DFT results

When cubic ZrCu (Pm-3m, cubic) (ε_[110] = +0.5%, uniaxial) is calculated with revPBE, the theoretical energy band gap is 0.00 eV.

We ran HSE06@PBE on triclinic ordered Sn0.0625Ge0.3125Si0.625 (P1, triclinic) and found that its theoretical energy band gap is 1.03 eV.

When tetragonal ordered W0.75Mo0.25S3 (P4, tetragonal) is calculated with PET-MAD-S 1.6 (machine-learned potential) (remark: doubtful: it relaxed to a cell whose proportions differ from the given one's by over 8%; without LO-TO splitting), the highest-frequency Γ mode without LO–TO splitting is 540 cm-1.

When a freestanding sheet of SnTiZrSe6 (-1.2% equibiaxial in-plane strain) is calculated with MACE-MPA-0 (machine-learned potential), the energy difference ΔE with respect to the unstrained lattice is 2.578 meV atom⁻¹ and the mean in-plane stress (σ_xx + σ_yy)/2 (negative in compression) is -0.852 N/m.

When cubic AlGd3C (Pm-3m, cubic) (+1% (001) biaxial strain, out-of-plane dimension fixed) is calculated with DFT (LDA), the maximum atom-resolved spin moment is 6.953 μ_B.

When Sc2MnS4Cl2 (I4/mmm) (+0.75% shear strain between [110] and [001]) is calculated with PW91, the magnetic moment per atom is 0.33 Bohr magnetons per atom.

When monoclinic ordered SnGe0.5Si1.5N4 (Pm, monoclinic) is calculated with DFT-PBEsol, the electron band mass is 0.33 mₑ.

When trigonal AlGa5As6 (P3m1, trigonal) is calculated with HSE06@PBE, the theoretical energy band gap is 1.36 eV.

We ran DFT-PBE on rhombohedral RuMgP2 (R3m, rhombohedral) and found that its theoretical energy band gap is 0.00 eV.

We ran vdW-DF-cx on zincblende Si0.5Ge0.5 and found that its VRH shear modulus G is 54.79 GPa, its VRH-averaged elastic modulus E is 132.0 GPa, its C11 is 128.3 GPa and its C44 is 67.18 GPa.

We ran hybrid DFT (HSE06) on rhombohedral BiAsSeTe2 (R3m, rhombohedral) and found that its theoretical E_g^dir is 0.222 eV.

We ran DFT-PBE on monoclinic Li5In3O4 (C2/m, monoclinic) and found that its average volume per atom is 15.2 Å3/atom.

When tetragonal InTh2H4 (I4/mcm, tetragonal) is calculated with MACE-MPA-0 (machine-learned potential), the lowest q = 0 optical phonon frequency ν_opt (minus sign if imaginary) is 41.12 cm-1.

We ran SevenNet-l3i5 (machine-learned potential) on SnSi2Ge3 (Imm2) and found that its average volume per atom is 24.0 Å3/atom.

When In2GaAlO6 (R3) (-0.8% biaxial strain in the (0001) plane) is calculated with PBE0@PBE, the theoretical E_g^dir is 4.416 eV.

When body-centered cubic gold is calculated with DFT-PBE, the average volume per atom is 17.9 Å3/atom. Experimentally, Au (Fm-3m) has a volume of 16.96 Å³/atom (diffraction).